First-principles data

WPtGe (space group Pnma, No. 62) was studied in r2SCAN+SOC, where its calculated Eg equals 0.00 eV.
As measured, Ar (Fm-3m) has an exciton binding of 2.06 eV (by optical transmission). As measured, Ar (solid, Fm-3m) has a refractive index of 1.29 (at 488 nm, 60 K). hcp Ar (space group P63/mmc) was studied in HSE06+BSE, where its Eb^exc of the direct-exciton ground state equals 2.439 eV, its EX (lowest bright state) equals 7.761 eV and its n(589 nm) with excitonic effects equals 1.384.